{"compound": "RuPtO₄", "space_group": "Cmmm, no. 65", "system": "-1.2% (001) biaxial strain", "method": "DFT-HSE06", "volume [Å³ per atom]": 10.3}
{"compound": "LiSr2AuO4", "space_group": "P4/mmm", "method": "DFT-r2SCAN", "volume [Å³ per atom]": 13.9}
{"compound": "AuCu", "space_group": "R3̄m, no. 166", "method": "DFT-r2SCAN", "volume [Å³ per atom]": 14.9, "experimental value": "AuCu (P4/mmm): volume 14.39 Å³/atom (diffraction)"}
{"compound": "LiZrRhPb", "space_group": "F4̄3m, no. 216", "method": "DFT-r2SCAN", "volume [Å³ per atom]": 17.4}
{"compound": "KGeSb", "space_group": "P3m1, no. 156", "method": "MS2", "volume [Å³ per atom]": 31.6}
{"compound": "SrZn₂MgGa", "space_group": "I4mm, no. 107", "method": "PET-MAD-S 1.6 (machine-learned potential)", "volume [Å³ per atom]": 22.1}
{"compound": "RbBaSrO6Cl", "space_group": "R3m", "method": "DFT-r2SCAN", "volume [Å³ per atom]": 16.1}
{"compound": "rock salt aluminum nitride", "method": "AM05", "volume [Å³ per atom]": 8.3, "experimental value": "AlN (P63mc): volume 10.43 Å³/atom (diffraction)"}
{"compound": "SrSe₃", "space_group": "Pc, no. 7", "method": "r²SCANh+SOC", "volume [Å³ per atom]": 29.1}
{"compound": "palladium dioxide", "space_group": "Pa3̄, no. 205", "method": "DFT-r2SCAN", "volume [Å³ per atom]": 11.1}
{"compound": "In₃Ir₂Ag", "space_group": "P4/mmm, no. 123", "method": "DFT-HSE06", "volume [Å³ per atom]": 17.9}
{"compound": "ordered KLiSe₀.₅Te₀.₅", "space_group": "P4mm, no. 99", "method": "DFT-PBEsol", "volume [Å³ per atom]": 26.3}
{"compound": "nickel carbide", "space_group": "R3̄c, no. 167", "method": "BEEF-vdW", "volume [Å³ per atom]": 10.0}
{"compound": "RhIr7", "space_group": "Fm-3m", "method": "BLYP", "volume [Å³ per atom]": 15.3}
{"compound": "hafnium diselenide", "space_group": "P6₃mc, no. 186", "method": "r²SCAN+rVV10", "volume [Å³ per atom]": 25.6}
{"compound": "CuAl₂AsTe₂", "space_group": "I4̄m2, no. 119", "method": "DFT-HSE06", "volume [Å³ per atom]": 26.0}
{"compound": "Sr₃OTe₂", "space_group": "P3̄m1, no. 164", "method": "DFT-PBEsol", "volume [Å³ per atom]": 28.5}
{"compound": "Ag2GaBSSe3", "space_group": "P1", "system": "+2% biaxial strain in the (001) plane", "method": "DFT-r2SCAN", "volume [Å³ per atom]": 21.2}
{"compound": "ZrSiC₂", "space_group": "P3m1, no. 156", "method": "PET-OMat-S+D3(BJ) (machine-learned potential)", "volume [Å³ per atom]": 13.3}
{"compound": "ordered Cd₀.₄Hg₀.₄Zn₀.₂Se", "space_group": "R3m, no. 160", "system": "+1.2% (101̄0) biaxial strain", "method": "DFT-r2SCAN", "volume [Å³ per atom]": 28.2}
{"compound": "SrZrAs₂O₈", "space_group": "C2/m, no. 12", "system": "at p = 4 GPa", "method": "BEEF-vdW", "volume [Å³ per atom]": 14.6}
{"compound": "Ta₃AlC₂", "space_group": "P6₃/mmc, no. 194", "system": "at p = 16 GPa", "method": "DFT-PBEsol", "volume [Å³ per atom]": 12.3, "experimental value": "Ta3AlC2 (P63/mmc) at ambient pressure: volume 13.32 Å³/atom (293 K, diffraction)"}
{"compound": "Cd4Hg3S6Se", "space_group": "R3m", "system": "at 1 GPa", "method": "r²SCAN+rVV10", "volume [Å³ per atom]": 25.3}
{"compound": "In4Si3GeO14", "space_group": "R-3m", "method": "r²SCAN+D3(BJ)-ATM", "volume [Å³ per atom]": 9.7}
{"compound": "ordered HfSe₁.₅Te₀.₅", "space_group": "P3m1, no. 156", "system": "uniaxially strained by -0.75% along [11̄00]", "method": "r²SCAN+D3(BJ)", "volume [Å³ per atom]": 26.4}
{"compound": "Ca3SnSe4", "space_group": "P4/mmm", "system": "at 2 GPa", "method": "AM05", "volume [Å³ per atom]": 25.0}
{"compound": "Pb₂SnSSe₂", "space_group": "P3̄m1, no. 164", "system": "-2% (101̄0) biaxial strain", "method": "DFT-PBEsol", "volume [Å³ per atom]": 26.2}
{"compound": "zinc blende beryllium sulfide", "space_group": "F4̄3m, no. 216", "method": "AM05", "volume [Å³ per atom]": 14.3}
{"compound": "Cd3ZnSTe3", "space_group": "R3m", "system": "+3% biaxial strain in the (11-20) plane", "method": "PET-OMat-S+D3(BJ) (machine-learned potential)", "volume [Å³ per atom]": 31.6}
{"compound": "Hf₆NbCr₂In₃", "space_group": "Cmmm, no. 65", "method": "MS0", "volume [Å³ per atom]": 19.3}
{"compound": "Nb₃Ru₆Mn₂Fe", "space_group": "Immm, no. 71", "method": "DFT-r2SCAN", "volume [Å³ per atom]": 14.7}
{"compound": "AlGaSb2", "space_group": "R3m", "system": "2 + 2 superlattice", "method": "DFT-PBEsol", "volume [Å³ per atom]": 28.9}